DFT results

According to r2SCAN, Ca2Zr3O8 (C2/m) has an ε∞ of 3.73, a frequency of the lowest-lying optic mode at the zone centre of 109 1/cm and a highest zone-centre phonon wavenumber with the longitudinal-optical (LO) correction of 687 1/cm.

At the HSE06 level, K2HfTe3 (C2/m) shows a κL along a at 300 K (HSE06, BTE) of 0.84 W/(m K), a bb component of the lattice thermal conductivity tensor at 300 K (BTE with HSE06 force constants) of 0.69 W/(m K), a lattice thermal cond. κ_latt ∥ c (T = 300 K, HSE06, Boltzmann eq.) of 0.54 W/(m K), a HSE06 BTE mean free path Λ50 at 50% thermal conductivity accumulation at 300 K of 11.4 nm, an average isotopically pure lattice thermal conductivity at 300 K (BTE, HSE06) of 0.68 W/(m K) and a four-phonon scattering rate normalized to the total rate for heat-carrying phonons at 300 K (BTE at the HSE06 level) of 15.9 %.

According to an optimally tuned hybrid (PBE-based, with a spin-orbit correction), AgFHgS (Pmma) has a computed difference between the minimum direct gap and the fundamental gap with the optimally tuned hybrid functional of 0.00 eV.

At the r2SCAN level, a (112̄2)-oriented surface of YRu₂O₆ (yttrium ruthenium oxide) (P3̄1m) shows a surface energy σ of 1.27 J m⁻².

At the PBEsol level, Co₅Rh intermetallic (Cm) shows a bulk elastic modulus of 240 GPa.

According to r2SCAN, a (112)-oriented surface of La₄Sn₂O (lanthanum tin oxide) (I4/mmm) has an E_vac − EF of 3.23 eV.

According to HSE06, 2H-LiNbS₂ has a computed bandgap energy of 1.13 eV.

According to r2SCAN, Ca₂NiO₄ (calcium nickel oxide) (I4/mmm) (remark: the magnetic order is undecided) has a net magnetic moment μ of 0.01 Bohr magnetons per atom.

At the r2SCAN level, cubic double perovskite barium zinc tungstate shows an enthalpy of formation of -2.71 eV atom⁻¹.

According to r2SCAN, SiS₂ (silicon disulfide) (P4₂/mnm) has an enthalpy of formation of -0.38 eV atom⁻¹. As measured, SiS2 (Ibam) has a formation enthalpy of -250 kJ/mol, or -0.88 eV/atom (298 K, thermochemical tables).

According to r2SCAN, SrTa₇O₉ (strontium tantalum oxide) (P4/mmm) has a modulus of rigidity of 142 GPa and a modulus of elasticity of 355 GPa.

According to r2SCAN, a (001)-oriented surface of CaRuO₄ (calcium ruthenium oxide) (P1̄) has a surface energy σ of 0.48 J m⁻².